{"formula": "ZnNiCo4S8", "sg": "No. 216", "xc": "GGA-PBE", "mass density [g/cm^3]": 4.794, "mean distance to the closest neighbouring atom [angstrom]": 2.242, "cell parameter a [angstrom]": 9.487, "average of the 4 shortest interatomic distances from the Ni site [angstrom]": 2.222}
{"formula": "Sr2HfPbO6", "sg": "No. 123", "xc": "r²SCAN", "mass density [g/cm^3]": 7.526, "mean distance to the closest neighbouring atom [angstrom]": 2.240, "cell parameter a [angstrom]": 4.174, "c [angstrom]": 8.322, "average of the 6 shortest interatomic distances from the Pb site [angstrom]": 2.100}
{"formula": "B2 W0.5Mo0.5", "case": "P4/mmm starting geometry", "xc": "GGA-PBEsol", "mass density [g/cm^3]": 15.00, "mean distance to the closest neighbouring atom [angstrom]": 2.720, "cell parameter a [angstrom]": 3.141, "shortest interatomic distance involving W [angstrom]": 2.720}
{"formula": "Sr2TiMnO6", "sg": "No. 225", "case": "under biaxial strain of -2.4% in the (001) plane", "xc": "LDA", "mass density [g/cm^3]": 5.849, "mean distance to the closest neighbouring atom [angstrom]": 1.996, "shortest Ti–neighbor distance in the first coordination shell [angstrom]": 1.889, "distance from titanium to the furthest atom in its first coordination sphere [angstrom]": 1.971, "strain perpendicular to the (001) plane [%]": 1.905}
{"formula": "fct FePt", "xc": "GGA-PBEsol", "mass density [g/cm^3]": 15.55, "mean distance to the closest neighbouring atom [angstrom]": 2.657, "cell parameter a [angstrom]": 2.683, "c [angstrom]": 3.720, "shortest interatomic distance involving Pt [angstrom]": 2.657, "measured": "a = 2.719, c = 3.722 Å (ordered FePt, small tetragonal cell); FePt (tetraferroplatinum, tetragonal, P4/mmm): density 15.16 g/cm³"}
{"formula": "Cu4Mg4AsP3", "sg": "P-43m", "xc": "GGA-PBE", "mass density [g/cm^3]": 4.218, "mean distance to the closest neighbouring atom [angstrom]": 2.536, "cell parameter a [angstrom]": 5.891, "average of the 10 shortest interatomic distances from the Mg site [angstrom]": 2.788}
{"formula": "MgGeZn2O4", "sg": "No. 8", "xc": "GGA-PBEsol", "mass density [g/cm^3]": 4.948, "mean distance to the closest neighbouring atom [angstrom]": 1.939, "cell parameter a [angstrom]": 11.86, "lattice parameter b [angstrom]": 3.269, "c [angstrom]": 5.529, "β (conventional cell) [°]": 114.0}
{"formula": "LiCuSi", "sg": "No. 189", "xc": "GGA-PBE", "mass density [g/cm^3]": 3.880, "mean distance to the closest neighbouring atom [angstrom]": 2.471, "cell parameter a [angstrom]": 6.082, "c [angstrom]": 3.950, "average of the 15 shortest interatomic distances from the Li site [angstrom]": 2.900}
{"formula": "ScLuAl2O6", "sg": "No. 146", "xc": "GGA-PBE", "mass density [g/cm^3]": 5.763, "mean distance to the closest neighbouring atom [angstrom]": 1.952, "cell parameter a [angstrom]": 5.135, "c [angstrom]": 14.00, "average of the 6 shortest interatomic distances from the Lu site [angstrom]": 2.227}
{"formula": "ordered Sr0.5Ca0.5SnO3", "sg": "No. 123", "xc": "GGA-PBEsol", "mass density [g/cm^3]": 5.791, "mean distance to the closest neighbouring atom [angstrom]": 2.188, "cell parameter a [angstrom]": 5.719, "c [angstrom]": 4.042, "average of the 6 shortest interatomic distances from the Sn site [angstrom]": 2.022}
{"formula": "CSi3", "sg": "No. 160", "xc": "GGA-PBEsol", "mass density [g/cm^3]": 2.793, "mean distance to the closest neighbouring atom [angstrom]": 2.015, "cell parameter a [angstrom]": 3.330, "c [angstrom]": 17.88, "average of the 4 shortest interatomic distances from the C site [angstrom]": 1.976}
{"formula": "FeMn2Ni", "sg": "P4/mmm", "xc": "GGA-PBE", "remark": "not the ground state; doubtful", "mass density [g/cm^3]": 8.473, "mean distance to the closest neighbouring atom [angstrom]": 2.481, "cell parameter a [angstrom]": 2.481, "c [angstrom]": 7.146, "average of the 12 shortest interatomic distances from the Mn site [angstrom]": 2.496}
{"formula": "La3Pt2", "sg": "No. 148", "xc": "r²SCAN", "mass density [g/cm^3]": 9.597, "mean distance to the closest neighbouring atom [angstrom]": 3.003, "cell parameter a [angstrom]": 9.137, "c [angstrom]": 17.38, "average of the 9 shortest interatomic distances from the Pt site [angstrom]": 3.145}
{"formula": "Sn2SeTe", "sg": "R-3m", "xc": "GGA-PBE", "mass density [g/cm^3]": 6.089, "mean distance to the closest neighbouring atom [angstrom]": 3.084, "cell parameter a [angstrom]": 4.411, "c [angstrom]": 21.56, "average of the 6 shortest interatomic distances from the Sn site [angstrom]": 3.118}
{"formula": "Ti2TaVS8", "sg": "No. 35", "xc": "GGA-PBEsol", "mass density [g/cm^3]": 4.326, "mean distance to the closest neighbouring atom [angstrom]": 2.333, "cell parameter a [angstrom]": 8.205, "lattice parameter b [angstrom]": 8.261, "c [angstrom]": 6.615, "average of the 3 shortest interatomic distances from the S site [angstrom]": 2.382}
{"formula": "fluorite-type PtGa2", "sg": "No. 225", "xc": "GGA-PBEsol", "mass density [g/cm^3]": 10.64, "mean distance to the closest neighbouring atom [angstrom]": 2.569, "cell parameter a [angstrom]": 5.932, "average of the 4 shortest interatomic distances from the Ga site [angstrom]": 2.569, "measured": "a = 5.92 Å (fluorite, 298 K)"}
{"formula": "Be12Zr", "sg": "No. 139", "xc": "GGA-PBEsol", "mass density [g/cm^3]": 2.822, "mean distance to the closest neighbouring atom [angstrom]": 2.182, "average of the 20 shortest interatomic distances from the Zr site [angstrom]": 2.742}
{"formula": "Cs2PbSnBr6", "sg": "No. 123", "xc": "GGA-PBE", "mass density [g/cm^3]": 4.198, "mean distance to the closest neighbouring atom [angstrom]": 3.209, "cell parameter a [angstrom]": 5.963, "c [angstrom]": 11.92, "average of the 2 shortest interatomic distances from the Br site [angstrom]": 2.981}
{"formula": "CdMn2SnO6", "sg": "No. 146", "xc": "GGA-PBE", "mass density [g/cm^3]": 6.126, "mean distance to the closest neighbouring atom [angstrom]": 2.035, "cell parameter a [angstrom]": 5.371, "c [angstrom]": 14.23, "average of the 6 shortest interatomic distances from the Cd site [angstrom]": 2.373}
{"formula": "AuNaTe4", "sg": "No. 13", "xc": "GGA-PBEsol", "mass density [g/cm^3]": 6.581, "mean distance to the closest neighbouring atom [angstrom]": 2.745, "cell parameter a [angstrom]": 9.579, "lattice parameter b [angstrom]": 4.427, "c [angstrom]": 10.07, "β (conventional cell) [°]": 120.3}
{"formula": "Ti4SSeTe6", "sg": "P3m1", "xc": "rev-vdW-DF2", "mass density [g/cm^3]": 5.800, "mean distance to the closest neighbouring atom [angstrom]": 2.694, "cell parameter a [angstrom]": 3.656, "c [angstrom]": 26.42, "average of the 6 shortest interatomic distances from the Ti site [angstrom]": 2.721}
{"formula": "monoclinic Y2O3", "sg": "C2/m", "xc": "GGA-PBE", "mass density [g/cm^3]": 5.369, "mean distance to the closest neighbouring atom [angstrom]": 2.243, "cell parameter a [angstrom]": 14.06, "lattice parameter b [angstrom]": 3.502, "c [angstrom]": 8.654, "β (conventional cell) [°]": 100.4, "measured": "density 5.43 g/cm³ (monoclinic), a = 13.892, b = 3.494, c = 8.614 Å (synchrotron powder XRD, on the paper's own axes)"}
{"formula": "ordered Cd0.25Hg0.25Zn0.5S", "sg": "No. 156", "case": "P3m1 chemical order, 10% hetero-pairs", "xc": "r²SCAN", "mass density [g/cm^3]": 5.265, "mean distance to the closest neighbouring atom [angstrom]": 2.407, "cell parameter a [angstrom]": 3.967, "c [angstrom]": 26.47}
{"formula": "TaI4", "sg": "No. 124", "xc": "GGA-PBEsol", "mass density [g/cm^3]": 5.195, "mean distance to the closest neighbouring atom [angstrom]": 2.913, "cell parameter a [angstrom]": 8.259, "c [angstrom]": 6.453, "average of the 5 shortest interatomic distances from the I site [angstrom]": 3.281}
{"formula": "Lu2PN", "sg": "No. 123", "xc": "GGA-PBE", "mass density [g/cm^3]": 9.358, "mean distance to the closest neighbouring atom [angstrom]": 2.591, "cell parameter a [angstrom]": 3.664, "c [angstrom]": 5.220, "average of the 6 shortest interatomic distances from the Lu site [angstrom]": 2.597}
{"formula": "CaPbH4", "sg": "No. 187", "xc": "LDA", "mass density [g/cm^3]": 6.365, "mean distance to the closest neighbouring atom [angstrom]": 2.271, "cell parameter a [angstrom]": 3.844, "c [angstrom]": 5.123, "average of the 3 shortest interatomic distances from the Ca site [angstrom]": 2.219}
{"formula": "VWO5", "sg": "I4mm", "xc": "GGA-PBEsol", "mass density [g/cm^3]": 4.553, "mean distance to the closest neighbouring atom [angstrom]": 1.811, "cell parameter a [angstrom]": 5.074, "c [angstrom]": 8.918, "average of the 5 shortest interatomic distances from the V site [angstrom]": 1.816}
{"formula": "ZrTaGe2Si2", "sg": "C2", "xc": "GGA-PBEsol", "mass density [g/cm^3]": 8.241, "mean distance to the closest neighbouring atom [angstrom]": 2.626, "cell parameter a [angstrom]": 5.012, "lattice parameter b [angstrom]": 8.593, "c [angstrom]": 5.091, "β (conventional cell) [°]": 119.5}
{"formula": "cubic BaSnO3", "case": "relaxed from Pmmm", "xc": "GGA-PBEsol", "mass density [g/cm^3]": 7.153, "mean distance to the closest neighbouring atom [angstrom]": 2.237, "cell parameter a [angstrom]": 4.133, "shortest interatomic distance involving Sn [angstrom]": 2.066, "measured": "density 7.24 g/cm³, a = 4.115 Å (cubic perovskite)"}
{"formula": "NaMgAs", "sg": "No. 129", "xc": "GGA-PBEsol", "mass density [g/cm^3]": 2.970, "mean distance to the closest neighbouring atom [angstrom]": 2.778, "cell parameter a [angstrom]": 4.378, "c [angstrom]": 7.132, "average of the 4 shortest interatomic distances from the Mg site [angstrom]": 2.685, "measured": "a = 4.417, c = 7.13 Å (diffraction)"}
{"formula": "ScBN2", "sg": "No. 187", "xc": "rev-vdW-DF2", "mass density [g/cm^3]": 2.450, "mean distance to the closest neighbouring atom [angstrom]": 1.831, "cell parameter a [angstrom]": 3.172, "c [angstrom]": 6.516, "average of the 3 shortest interatomic distances from the Sc site [angstrom]": 1.831}
{"formula": "ordered Zr0.5Ti0.5O2", "sg": "No. 119", "xc": "GGA-PBEsol", "mass density [g/cm^3]": 4.400, "mean distance to the closest neighbouring atom [angstrom]": 1.980, "cell parameter a [angstrom]": 3.887, "c [angstrom]": 10.15, "average of the 6 shortest interatomic distances from the Ti site [angstrom]": 1.974, "measured": "Zr0.5Ti0.5O2 (orthorhombic, Pbcn): density 5.15 g/cm³ (theoretical density from unit cell)"}